{"compound": "BeB2O4", "space_group": "P2_1, No. 4", "method": "GGA-PBE", "heat of formation [eV per atom]": -2.43}
{"compound": "LiYF4", "space_group": "I4_1/a, No. 88", "method": "r2SCAN meta-GGA", "elastic shear modulus [GPa]": 34, "modulus of elasticity in tension [GPa]": 90, "experiment": "shear modulus = 32 GPa, Young's modulus = 75 GPa"}
{"compound": "Ba(OCN)I", "space_group": "Pnma, No. 62", "method": "r2SCAN meta-GGA", "atomic volume [Å^3/atom]": 23.9, "experiment": "volume = 23.53 Å³/atom (298 K, diffraction)"}
{"compound": "Sc2Ir3Cu6Zn6", "space_group": "I4/mmm, No. 139", "method": "r2SCAN meta-GGA", "atomic volume [Å^3/atom]": 13.6}
{"compound": "PtS", "space_group": "P4_2/mmc, No. 131", "method": "r2SCAN meta-GGA", "atomic volume [Å^3/atom]": 18.7, "experiment": "volume = 18.36 Å³/atom (diffraction)"}
{"compound": "NbW7O24", "space_group": "P1", "method": "r2SCAN meta-GGA", "heat of formation [eV per atom]": -2.30}
{"compound": "NaTcO3", "space_group": "Pnma", "method": "GGA-PBE", "atomic volume [Å^3/atom]": 11.3}
{"compound": "Rb2CuTaS4", "space_group": "C2", "method": "r2SCAN+rVV10", "atomic volume [Å^3/atom]": 27.4, "experiment": "Rb2CuTaS4 (Fddd): volume = 28.19 Å³/atom (diffraction)"}
{"compound": "Mn4SnSe2", "space_group": "I4/mmm, No. 139", "method": "r2SCAN meta-GGA", "atomic volume [Å^3/atom]": 23.1}
{"compound": "LuBrF", "space_group": "R-3m", "method": "r2SCAN+rVV10", "atomic volume [Å^3/atom]": 20.9}
{"compound": "Si3O5(OH)2", "space_group": "C2, No. 5", "method": "r2SCAN+rVV10", "theoretical electronic band gap [eV]": 6.39}
{"compound": "VF2", "space_group": "Pa-3, No. 205", "method": "r2SCAN+U", "spin polarisation of the current along its most favourable direction [%]": 0.0, "max. AM spin splitting [eV]": 0.00, "average AM spin splitting [eV]": 0.000, "E(lowest non-altermagnetic order) − E(lowest altermagnetic order) [meV per magnetic atom]": -1.0}
{"compound": "Cs2BiGaBr6", "space_group": "Fm-3m", "method": "rev-vdW-DF2", "net magnetization [μB/atom]": 0.00}
{"compound": "Fe2B7", "space_group": "C2/m, No. 12", "method": "r2SCAN meta-GGA", "remark": "the magnetic order is undecided", "largest atom-resolved magnetic moment [μB]": 1.54, "μ0M [T]": 0.18, "Fermi-level spin polarization magnitude [%]": 0.0, "ferromagnetic stabilization energy relative to the lowest competing magnetic order [meV per magnetic atom]": 0.0}
{"compound": "Mg2VN3", "space_group": "Cmc2_1, No. 36", "method": "r2SCAN meta-GGA", "heat of formation [eV per atom]": -1.16}
{"compound": "RbHfF5", "space_group": "P4/mmm, No. 123", "method": "r2SCAN meta-GGA", "heat of formation [eV per atom]": -3.79}
{"compound": "Li2EuN2", "space_group": "P-3m1", "method": "r2SCAN meta-GGA", "net magnetization [μB/atom]": 1.00}
{"compound": "InTaS3I", "space_group": "Pca2_1, No. 29", "method": "r2SCAN+rVV10", "atomic volume [Å^3/atom]": 27.9}
{"compound": "TlCu2Se2", "space_group": "I4/mmm", "method": "r2SCAN meta-GGA", "net magnetization [μB/atom]": 0.00}
{"compound": "Ac2TeI4", "space_group": "C2/m, No. 12", "method": "r2SCAN meta-GGA", "net magnetization [μB/atom]": 0.00}
{"compound": "MnCrO4", "space_group": "P-1", "method": "r2SCAN+U", "heat of formation [eV per atom]": -1.94}
{"compound": "K3Be2H7", "space_group": "C2, No. 5", "method": "GGA-PBE", "heat of formation [eV per atom]": -0.26}
{"compound": "MnNiRuSi", "space_group": "F-43m, No. 216", "method": "r2SCAN meta-GGA", "largest atom-resolved magnetic moment [μB]": 3.60, "μ0M [T]": 1.18, "Fermi-level spin polarization magnitude [%]": 57, "ferromagnetic stabilization energy relative to the lowest competing magnetic order [meV per magnetic atom]": 53.7}
{"compound": "K2AgF6", "space_group": "C2/m, No. 12", "system": "compare: mixture", "method": "GGA-PBE", "volume per atom (PBE) [Å^3/atom]": 16.43, "formation energy (DFT-PBE) [eV per atom]": -1.821, "PBE maximum on-site magnetic moment [μB]": 0.33}
{"compound": "Ca7FeTe8", "space_group": "P3m1", "method": "r2SCAN meta-GGA", "heat of formation [eV per atom]": -1.64}
{"compound": "NiMnS2", "space_group": "Pmc21", "method": "r2SCAN meta-GGA", "crystal density [g cm⁻³]": 3.90, "E_hull (compound itself excluded from the hull) [meV/atom]": 72, "crystal binding energy relative to isolated atoms [eV per atom]": 4.18}
{"compound": "Nb6Si2O11", "space_group": "P-3m1", "method": "r2SCAN meta-GGA", "atomic volume [Å^3/atom]": 11.4}
{"compound": "BaMg2Br6", "space_group": "P-31m, No. 162", "method": "r2SCAN+rVV10", "heat of formation [eV per atom]": -1.94}
{"compound": "Y4Ir7Ga6", "space_group": "Im-3m, No. 229", "system": "no spin", "method": "r2SCAN meta-GGA", "crystal density [g cm⁻³]": 12.02, "crystal binding energy relative to isolated atoms [eV per atom]": 5.74, "density of states at the Fermi level [per eV per atom]": 0.46}
{"compound": "Na2Pb2O5", "space_group": "P2_1/m, No. 11", "method": "r2SCAN meta-GGA", "atomic volume [Å^3/atom]": 13.8}
{"compound": "Ba2PuTaO6", "space_group": "Fm-3m, No. 225", "method": "HSE06 hybrid DFT", "theoretical electronic band gap [eV]": 1.97}
{"compound": "SbSeI", "space_group": "Pnma, No. 62", "system": "gap: HSE06, wavelength: 589, thickness: 500", "method": "r2SCAN with independent particles and HSE06's gap, at 589 nm", "index of refraction at 589 nm": 4.24, "birefringence at a wavelength of 589 nm": 0.886}